Simulation summary

compound  space group  method  volume [Å³/atom]  measured
La2Pt5Ge  Cm  r2SCAN meta-GGA  21.2  -
ErNiGa2  Cmcm  r2SCAN meta-GGA  16.6  -
Cu2GaSe2S  Cc  r2SCAN meta-GGA  20.2  -
Ag(O2)2F  C2/m  r2SCAN+rVV10  13.8  -
NiPdCl6  P-31c  r2SCAN+U+rVV10  21.9  -
Rb2CdZn2Se4  C2/m  r2SCAN+rVV10  26.7  -
KLaMgBr6  P-31c  r2SCAN+rVV10  34.8  -
AgGa2Al9  P4/mmm  r2SCAN meta-GGA  16.7  -
LaAgAl2Si  Imm2  r2SCAN meta-GGA  20.2  -
ScPd2Zn9  R-3m  r2SCAN meta-GGA  14.6  -
Cs2MgSn  Cmcm  r2SCAN meta-GGA  48.1  -
RbNaMnI4  P21/m  r2SCAN+U+rVV10  40.0  -
KCu4(PO4)3  P-1  r2SCAN meta-GGA  11.9  volume = 11.85 Å³/atom (diffraction)
VCrCoGa  F-43m  r2SCAN meta-GGA  12.4  -
Rb2PbHfS4  C2/c  r2SCAN+rVV10  26.5  -
Ce6Mg23C  Fm-3m  r2SCAN meta-GGA  25.2  volume = 25.59 Å³/atom (298 K, diffraction)